compound; space group; case; functional; result; measured
InGa2YN4; P-42m; -; r²SCAN; electron effective mass 0.19 mₑ; -
Ag2HgSnSe4 (silver mercury tin selenide); #121; -; GGA-PBEsol; volume 27 Å^3/atom; Ag2HgSnSe4 (Pmn21): volume 27.13 Å³/atom (diffraction)
Mo2CSi; R-3m; -; GGA-PBEsol; volume 13 Å^3/atom; -
Si2SSe3; #5; -; GGA-PBEsol; directional harmonic mean hole mass ⟨1/mh*⟩⁻¹ 0.914 mₑ; -
GePbC2; #156; -; DFT-LDA; formation energy from the elements 1.3 eV/atom; -
Ga4NPAs2; #25; -; PBE+D3(BJ); density of states within about 0.2 eV of the Fermi energy 0.199 states/eV per atom; -
SnGe3Te4; R-3m; +0.8% biaxial strain in the (10-10) plane; PET-OMat-S (machine-learned potential); "elastic strain energy 0.932 meV atom⁻¹; half-trace of the in-plane stress tensor (compression negative) 0.604 GPa"; -
SnGe3S4; C2/m; -; GGA-PBEsol; volume 20 Å^3/atom; -
LaSb2FeO6; #146; -; HSE; magnetic moment per atom 0.5 Bohr magnetons per atom; -
Si3H; -; two-dimensional crystal, biaxial in-plane strain ε = -2%; HSE; theoretical band gap Eg 1.5 eV; -
MgAgP (magnesium silver phosphide); #62; -; GGA-PBE; volume 18 Å^3/atom; -
BiCrO3 (bismuth chromite); #155; -; PBE+U; electron effective mass 1.29 mₑ; -
Ba2Y2Mn4O11 (barium yttrium manganese oxide); #65; -; r²SCAN; largest local magnetic moment (spin contribution) 3.720 μ_B; -
matlockite (PbFCl); #129; +3% equibiaxial strain in (001); WC; theoretical Eg^dir 3.336 eV; unstrained PbFCl (P4/nmm): band gap 5.2 eV (single crystal, reflection spectroscopy)
Li2MnP2O7; #15; -; PBE+U; magnetic moment per atom 0.0 Bohr magnetons per atom; -
Sn2TiSiO8; #119; -; HSE; theoretical Eg^dir 3.973 eV; -